DFT results

## GaW2C (R3m, no. 160)
MACE-MPA-0 (machine-learned potential) results
remark: without LO-TO splitting
highest Γ-point phonon frequency: 373 cm⁻¹

## cubic cadmium difluoride
DFT-LDA results
remark: without LO-TO splitting
highest Γ-point phonon frequency: 322 cm⁻¹
measured: highest zone-centre phonon 315 cm⁻¹ (300 K, Raman scattering)

## barium aluminum oxide (BaAl2O4) (C2, no. 5), uniaxial strain ε = -2.4% along [001]
GGA-PBEsol results
remark: without LO-TO splitting
highest Γ-point phonon frequency: 930 cm⁻¹

## RbK2OBr (P4/mmm, no. 123)
GGA-PBEsol results
remark: without LO-TO splitting
highest Γ-point phonon frequency: 242 cm⁻¹

## V3P (Pm-3n)
GGA-PBEsol results
remark: without LO-TO splitting
highest Γ-point phonon frequency: 353 cm⁻¹

## Cu2SrSiTe4 (I222, no. 23)
r²SCAN results
remark: without LO-TO splitting
highest Γ-point phonon frequency: 348 cm⁻¹

## NiSrTeO6 (P312, no. 149)
DFT-LDA results
remark: without LO-TO splitting
highest Γ-point phonon frequency: 694 cm⁻¹

## BaCuSbSe3 (P21/m)
r²SCAN results
remark: without LO-TO splitting
highest Γ-point phonon frequency: 184 cm⁻¹